First-principles data

SrH2GeO4 [I-42d]
functional: r2SCAN meta-GGA
lattice parameter a: 7.338 Å
c: 6.731 Å
mass per unit volume: 4.146 g/cm³
mean nearest-neighbour (NN) spacing: 1.451 Å

ordered InSe0.5S0.5 [P-3m1]
functional: HSE06 hybrid DFT
theoretical smallest direct gap: 1.208 eV

Cd2PI, 2D sheet
functional: HSE06 hybrid DFT
theoretical VBM–CBM gap: 1.34 eV

trinickel boride [Pnma], uniaxially strained by -1.2% along [010]
functional: r2SCAN meta-GGA
density of states within about 0.4 eV of the Fermi energy: 0.841 states/eV per atom
energy difference ΔE with respect to the unstrained lattice: 0.970 meV atom⁻¹
axial stress under uniaxial loading (tensile positive): -2.778 GPa

BaPbTi2O6 [Pmm2]
functional: HSE06 hybrid DFT
theoretical smallest direct gap: 3.966 eV

ordered InAs0.5Sb0.5 [P-4m2], under 3 GPa
functional: rSCAN
remark: doubtful: the gap is so narrow that the bands may be crossed or inverted
theoretical smallest direct gap: 0.027 eV
observed: InAs0.5Sb0.5 (alloy, zinc blende, F-43m): band gap 0.11 eV (film, 5 K, magneto-infrared transmission)

Mg2LaTaO6 [C2/m]
functional: MACE-MPA-0+D3(BJ) (machine-learned potential)
GH: 45.52 GPa
aggregate Young's modulus Y (VRH): 122.0 GPa
Hill-averaged Poisson ratio: 0.340
longitudinal wave speed cL in a polycrystal: 5.746 km/s
shear sound speed (polycrystalline): 2.828 km/s
ΘD (elastic): 396.5 K

GeSi2 [P-3m1]
functional: GFN1-xTB (tight binding)
elastic tensor component C44: 36.83 GPa

MoSSe [P3m1]
functional: optB88-vdW
remark: without LO-TO splitting
highest optical phonon frequency at Γ: 366 cm-1
observed: MoSSe (Janus 2H-type monolayer, P3m1): highest zone-centre phonon 441 cm⁻¹ (monolayer, 298 K, Raman)

CaHgAsI [Pmm2]
functional: LDA (VWN)
theoretical smallest direct gap: 1.464 eV

BiNi6PO12 [F-43m]
functional: PBE+U
E_f: -1.48 eV atom⁻¹

K3Li3PAs [R3m]
functional: DFT (PBE)
electron effective mass: 0.20 mₑ